1. omega-phase titanium: DFT-PBEsol density of states within about 0.2 eV of the Fermi energy 0.968 states/eV per atom, average Fermi velocity 2.355 10⁵ m/s, VRH shear modulus G 64.36 GPa, Hill-averaged Young's modulus 163.7 GPa, elastic constant C11 205.9 GPa, elastic constant C12 86.69 GPa; vs experimental value: shear modulus 60 GPa (polycrystal, resonant ultrasound), Young's modulus 152 GPa (polycrystal, resonant ultrasound), C11 178.9 GPa (300 K, measured polycrystal stiffness), C12 90.2 GPa (300 K, measured polycrystal stiffness)
2. alpha-GeTe in R3m: DFT-PBE lowest zone-center optical phonon frequency (negative if imaginary) 91.37 cm-1
3. cubic perovskite calcium titanium trioxide, -1% (001) biaxial strain: DFT-r2SCAN volume per atom 11.3 Å³/atom; vs experimental value: unstrained CaTiO3 (Pnma): volume 11.17 Å³/atom (diffraction)
4. Ge₃In₂O₆ in I4/mmm: DFT-HSE06 theoretical minimum direct band gap 1.760 eV